Simulation summary

OFR2 run on monoclinic CdGaSe₂Te₂Tl [#5] finished: mean atomic volume = 31 Å³ per atom
SevenNet-l3i5 (machine-learned potential) run on cubic MoSe₂ [#205] finished: mean atomic volume = 20 Å³ per atom
SCAN run on hexagonal Ca₂CuP₂Pd [#187] finished: mean atomic volume = 19 Å³ per atom
SCAN+rVV10 run on tetragonal Ga₂N₄SiZn [#121] finished: mean atomic volume = 11 Å³ per atom
rigid-ion Morse (force field) run on MgAl2O4 spinel [Fd-3m], -0.8% uniaxial strain along [110] finished: mean atomic volume = 9 Å³ per atom; vs experimental value: unstrained MgAl2O4 (Fd-3m): volume 9.42 Å³/atom (diffraction)
PET-OMAD-S+D3(BJ) (machine-learned potential) run on rhombohedral Bi₃SbSe₆ [#160] finished: mean atomic volume = 26 Å³ per atom
OFR2 run on tetragonal AgAl₄Cu [#124] finished: mean atomic volume = 16 Å³ per atom
DFT (r2SCAN) run on chalcopyrite N₂SiZn, +3% biaxial strain in the (110) plane finished: mean atomic volume = 11 Å³ per atom
HISS run on rhombohedral FeLa₂MnO₆ [#148] finished: mean atomic volume = 12 Å³ per atom
hybrid DFT (HSE06) run on Cu3Au-type Ni₃Pt finished: mean atomic volume = 13 Å³ per atom
PET-OMAD-S (machine-learned potential) run on rhombohedral Nb₃W₄ [#166] finished: mean atomic volume = 16 Å³ per atom
PET-MAD-S 1.6 (machine-learned potential) run on rhombohedral AuLaPtZn [#160] finished: mean atomic volume = 21 Å³ per atom